Simulation summary

Crystal & Space group & System & Functional & Volume [Å^3/atom] & measured \\
\hline
CoPdNi & P3m1, no. 156 & -3% (11-20) biaxial strain & DFT (PBEsol) & 11.6 & - \\
WP2 (tungsten diphosphide) & C2/m, no. 12 & [100] axis strained uniaxially by -0.75% & DFT (PBEsol) & 14.4 & unstrained WP2 (C2/m): volume = 14.60 Å³/atom (diffraction) \\
Ge3Si & P63mc, no. 186 & - & RPBE & 23.6 & - \\
HfTiC2 & Cmmm & - & DFT-LDA & 11.3 & - \\